DFT results

Q: What does GGA-PBE give for Hf2Zr2NbN5 (I4/mmm, #139) (+1% (110) biaxial strain)?
A: The density of states within about 0.2 eV of the Fermi level is 0.315 states/eV per atom, the energy relative to the unstrained cell is 4.351 meV/atom and the mean in-plane stress, positive in tension is 6.003 GPa.

Q: What does GGA-PBEsol give for GeSe (Fm-3m, #225) (keeping the SnSe lattice)?
A: The shear modulus (Hill average) is 30.03 GPa, the Young's modulus (Hill average) is 64.99 GPa, the elastic constant C11 is 72.47 GPa, the elastic constant C12 is 2.65 GPa and the elastic constant C44 is 27.16 GPa.

Q: What does GGA-PBE give for ordered Mg0.4Cd0.6Se0.2Te0.8 (Cm, #8) (+1.5% [010] uniaxial strain)?
A: The lattice constant a is 23.83 Å, the lattice constant b is 4.659 Å, the lattice constant c is 6.379 Å, the density is 4.745 g/cm³, the mean distance to the nearest neighbour is 2.766 Å and the shortest distance from Cd to its first shell of neighbours is 2.713 Å.

Task: estimate the rev-vdW-DF2 result for NbWSe2Te2 (P3m1, #156) (+1.5% (0001) biaxial strain).
Answer: lattice constant a 3.536 Å, lattice constant c 13.42 Å, density 7.884 g/cm³, mean distance to the nearest neighbour 2.653 Å, shortest distance from W to its first shell of neighbours 2.584 Å and longest distance from W to its first shell of neighbours 2.748 Å

Task: estimate the r2SCAN meta-GGA result for VWO5 (Pmn21).
Answer: lattice constant a 3.799 Å, lattice constant b 3.913 Å, lattice constant c 12.14 Å, density 5.791 g/cm³, mean distance to the nearest neighbour 1.785 Å and shortest distance from W to its first shell of neighbours 1.759 Å

Task: estimate the revPBE result for SnSi2Ge3 (P3m1, #156) (remark: without LO-TO splitting).
Answer: highest zone-center phonon frequency 375 cm⁻¹

Q: What does GGA-PBE give for a sheet of InGaS2 (-1% biaxial strain in its plane)?
A: The energy relative to the unstrained cell is 2.028 meV/atom and the mean in-plane stress, positive in tension is -0.892 N/m.

Q: What does GGA-PBE give for GeSb2Se4 (I-4m2, #119) (under 1 GPa pressure)?
A: The volume is 26.6 Å³ per atom.

Q: What does optB88-vdW give for ordered Cr2Ga0.5Al0.5C (P-6m2, #187) (remark: doubtful: it includes the strain energy of another functional's geometry)?
A: The formation energy is -0.19 eV per atom.

Q: What does GFN1-xTB (tight binding) give for Si2CN4 (Aea2) (+1.2% biaxial strain in the (001) plane)?
A: The energy relative to the unstrained cell is 4.152 meV/atom and the mean in-plane stress, positive in tension is 3.861 GPa.

Q: What does DFT-LDA give for 1T-TiSe2 (P-3m1, #164)?
A: The lowest optical phonon at the zone centre (negative if imaginary) is 143.5 cm⁻¹.

Task: estimate the GGA-PBEsol result for AlGa2P3 (I-4m2, #119) (+2% (001) biaxial strain).
Answer: strain normal to the (001) plane -1.918 %

Task: estimate the r2SCAN meta-GGA result for LaB6 (Pm-3m, #221).
Answer: lowest optical phonon at the zone centre (negative if imaginary) 192.7 cm⁻¹

Task: estimate the PET-OMAD-S+D3(BJ) (machine-learned potential) result for ordered W0.75Mo0.25S1.5Te0.5 (Pm, #6).
Answer: shear modulus (Hill average) 43.32 GPa, Young's modulus (Hill average) 108.3 GPa and Poisson's ratio (Hill average) 0.249

Task: estimate the r2SCAN meta-GGA result for AuCd-type MoIr (-1% [010] uniaxial strain).
Answer: volume 14.7 Å³ per atom
When unstrained MoIr (Pmma) is measured, the volume is 14.64 Å³/atom (diffraction).

Task: estimate the GLLB-SC result for anti-Ruddlesden-Popper Ca4Sb2O (I4/mmm, #139).
Answer: hole mass (harmonic mean over directions) 0.330 m_e

Q: What does rev-vdW-DF2 give for Cd2ZnO3 (C2/m, #12) (keeping the Sn2ZnO3 lattice)?
A: The density of states within about 0.4 eV of the Fermi level is 0.337 states/eV per atom.

Task: estimate the r2SCAN meta-GGA result for WCrCN (I-4m2, #119) (under 6 GPa pressure).
Answer: net magnetic moment 0.60 μB per atom

Task: estimate the GGA-PBE result for ordered Hf0.5Zr0.5GeO4 (P2, #3) (-0.5% (100) biaxial strain).
Answer: energy relative to the unstrained cell 0.382 meV/atom and mean in-plane stress, positive in tension -0.977 GPa

Q: What does HSE06@PBE give for zircon-type ZrSiO4?
A: The computed band gap is 6.83 eV.
Experiment gives ZrSiO4 (I41/amd) a band gap of 6.5 eV (body-centred tetragonal, approximate experimental value).

Task: estimate the MACE-MPA-0 (machine-learned potential) result for KYO2 (R-3m, #166).
Answer: formation energy -2.88 eV per atom

Q: What does r2SCAN meta-GGA give for ZrNb5N6 (C2/m)?
A: The density of states within about 0.4 eV of the Fermi level is 0.438 states/eV per atom.

Task: estimate the GGA-PBE result for rhombohedral BaTiO3 (R3m).
Answer: volume 13.5 Å³ per atom
When BaTiO3 (R3m) is measured, the volume is 12.84 Å³/atom (diffraction).

Q: What does GGA-PBE give for LuTaO4 (P2/c, #13)?
A: The volume is 12.6 Å³ per atom.
In experiments on it, the volume is 11.92 Å³/atom (diffraction).